Calculated properties

compound, symmetry, functional, volume per atom [Å³/atom], measured
MnFeGe₂, "Pmn2₁, #31", r2SCAN, 14.5, -
scandium sesquisulfide (Sc₂S₃), "Immm, #71", r2SCAN+rVV10, 21.3, -
Fe₃Ga₅O₁₂, "P3̄m1, #164", r2SCAN, 10.4, -
In₄SbAs₃, "P4̄3m, #215", r2SCAN+rVV10, 29.7, -
TiV₂O₅, "Cmcm, #63", r2SCAN+U, 11.4, -
Zn₃Sb₂P₄, "Pc, #7", r2SCAN+rVV10, 22.7, -
Fr4HgSb2, R-3m, r2SCAN+rVV10, 55.4, -
Ca2TiF6, P-3m1, r2SCAN, 12.7, -
Cr2Ge, P-62m, r2SCAN, 15.2, -
LaTiVN₄, "P2₁/c, #14", r2SCAN, 14.2, -
CaNb₆Ga, "Pm3̄, #200", r2SCAN, 18.6, -
cadmium(II) bromide (CdBr₂), "Pnnm, #58", r2SCAN+rVV10, 28.6, -
monocalcium silicate (CaSiO₃), "R3̄, #148", r2SCAN, 10.5, CaSiO3 (P-1): volume = 13.26 Å³/atom (diffraction)
YSnVS₅, "P2₁/m, #11", r2SCAN+rVV10, 21.4, -
TiTa3N6, C2/m, r2SCAN, 12.2, -
MgMnFeS₃, "P1, #1", r2SCAN+rVV10, 17.6, -